DFT results

Ba2As (R-3m); LDA; net magnetization: 0.00 μ_B/atom
lanthanum rhenium silicide LaRe₂Si₂ (I4/mmm, No. 139); r2SCAN; volume per atom: 18.3 A^3/atom [experiment: LaRe2Si2 (Imma): volume 18.08 Å³/atom (diffraction)]
K₂PdSSe (C2/m, No. 12); HSE06; calculated lowest direct bandgap: 2.25 eV
TlAlF4 (I4/mcm); r2SCAN; net magnetization: 0.00 μ_B/atom
SbPO4 (P21/m); r²SCAN+rVV10; static εr: 16.3
La-Os-Al compound La₂Os₃Al (R-3m, No. 166); r2SCAN (remark: the magnetic order is undecided); net magnetization: 0.24 μ_B/atom
FeP₄Si₄ (P1, No. 1); r2SCAN; ΔEf: -0.27 eV atom⁻¹
K3Au3Sb2 (R-3m); an independent-particle absorption spectrum (r²SCAN, shifted to HSE06's gap) (remark: by direct transitions alone, 0.09 eV above the indirect gap); optical absorption edge taken at α = 1 μm⁻¹: 1.56 eV
Sr2GaTaO6 (Fm-3m); DD-r²SCANH with spin-orbit coupling; calculated bandgap: 6.51 eV
Cd(NO3)Cl (Pc); DD-r²SCANH with spin-orbit coupling; calculated bandgap: 7.01 eV
magnesium rhodium boride Mg₂RhB₆ (Pmma, No. 51); r2SCAN; net magnetization: 0.00 μ_B/atom
thallium copper scandium chloride Tl₂CuScCl₆ (Fm-3m, No. 225); HSE06; calculated bandgap: 3.50 eV